Simulation summary

Compound & Symmetry & Case & Functional & Volume [Å^3/atom] & experiment \\
\hline
HfTiCu4In2 & P4/mmm & - & r2SCAN & 15 & - \\
rhombohedral In7N3Sb4 & R3, rhombohedral & - & PBEsol & 24 & - \\
rhombohedral PtNi & R-3m, rhombohedral & (11-20) biaxial strain, ε = -0.5% & PBEsol & 13 & - \\
rutile (titania) & - & - & PBEsol & 10 & volume = 10.40 Å³/atom (diffraction) \\
rhombohedral InTaF6 & R-3m, rhombohedral & - & LDA & 15 & - \\
trigonal Rb3Cl2Br & P-3m1, trigonal & - & PBEsol & 37 & - \\
orthorhombic ordered Ge0.5Sn0.5 & Pmna, orthorhombic & - & PET-OMAD-S (machine-learned potential) & 28 & - \\
trigonal ordered CrS1.5Se0.5 & P3m1, trigonal & - & LDA & 16 & - \\
Mg4Au4GaSn3 & P-43m & - & r2SCAN & 22 & - \\
tetragonal InGeGaTe3 & I4mm, tetragonal & (100) biaxial strain, ε = -1% & LDA & 26 & - \\
tetragonal Ba3Sc2Cu2O5S2 & I4/mmm, tetragonal & -0.75% [001] uniaxial strain & r²SCAN+D3(BJ)-ATM & 16 & - \\
monoclinic InSbSe & Pm, monoclinic & - & rVV10 & 34 & - \\